Simulation summary

In2AlAs2P (Cm) by r2SCAN (remark: without LO-TO splitting) -> highest zone-center phonon frequency 410 cm-1
Mn3CrRu4 (Im-3m) by PBEsol -> volume 12.8 Å³/atom
MgZnO2 (Pmmn), +2% biaxial strain in the (100) plane by MGGAC -> theoretical band gap 3.23 eV; vs experiment: Mg0.5Zn0.5O (alloy): band gap 4.5 eV (film)
Ti2CuAl3 (#6) by PBEsol (remark: doubtful: it relaxed to a cell whose proportions differ from the given one's by over 8%) -> density of states within about 0.2 eV of the Fermi level 0.542 states/eV per atom, shear modulus (Hill average) 63.23 GPa, Young's modulus (Hill average) 160.8 GPa, Drude plasma energy (mean over directions) 3.420 eV, resistivity times mean free path, ρλ (mean over directions) 16.45 10⁻¹⁶ Ω m², Poisson's ratio (Hill average) 0.271
BAl3P3As (#156) by SevenNet-l3i5 (machine-learned potential) -> lowest optical phonon at the zone centre (negative if imaginary) 67.37 cm⁻¹
ordered Ga0.25In0.75P (#31) by r2SCAN -> theoretical band gap 1.31 eV; vs experiment: Ga0.25In0.75P (P63mc): band gap 1.6 eV (nanostructure, 10 K, photoluminescence assigned to band-to-band emission)
Re3FeB4 (#6) by r2SCAN -> formation energy -0.18 eV/atom
Cu2Al3 (#164) by r2SCAN-L -> volume 14.6 Å³/atom
ordered Sn0.375Si0.125Ge0.5 (#8), uniaxial strain ε = -3% along [001] by PBEsol -> density of states within about 0.2 eV of the Fermi level 0.124 states/eV per atom, energy relative to the unstrained cell 5.571 meV/atom, uniaxial stress, positive in tension -2.095 GPa
CdBi2Te2Se2 (C2) by r2SCAN -> theoretical band gap 0.56 eV
Mg3WAs3 (#63) by r2SCAN -> lowest optical phonon at the zone centre (negative if imaginary) -77.92 cm⁻¹
Ca3GeO5 (#215) by PBEsol -> volume 14.2 Å³/atom
Al3BAs4 (#25), using the Al3BP4 cell parameters by HSE06 -> mean distance to the nearest neighbour 2.192 Å, mean distance from the As site to its first shell of neighbours 2.234 Å
YSc4InN6 (#156) by PET-OMAD-S (machine-learned potential) -> lowest optical phonon at the zone centre (negative if imaginary) 86.89 cm⁻¹, mean lattice thermal conductivity at 300 K 10.42 W/(m K), lattice thermal conductivity across the c axis at 300 K 11.45 W/(m K), lattice thermal conductivity along the c axis at 300 K 8.339 W/(m K), mean lattice thermal conductivity at 300 K with a single isotope of each element 10.42 W/(m K)
Nb9FeRu2 (#12) by PET-OMat-S (machine-learned potential) -> formation energy -0.11 eV/atom
CaLaRu2Sn2 (#99), +1.5% (001) biaxial strain by MACE-MPA-0 (machine-learned potential) -> energy relative to the unstrained cell 4.361 meV/atom, mean in-plane stress, positive in tension 1.855 GPa